With DFT-r2SCAN, we obtain for monoclinic Pb2CoTeO6 (C2/m, no. 12) a volume of 13 Å³ per atom. Measurements on Pb2CoTeO6 (Fm-3m) find a volume of 12.82 Å³/atom (diffraction). With BEEF-vdW, we obtain for BiMnO2(OH) (Cc) a density of 6.14 g/cm³. Calculations on FeThI4Br2 (C2/m) with r²SCAN+U yield a volume of 48 Å³ per atom. With DFT-PBE, we obtain for orthorhombic Y2Ni2In (Cmmm, no. 65) a magnetic moment of 0.0 μB per atom.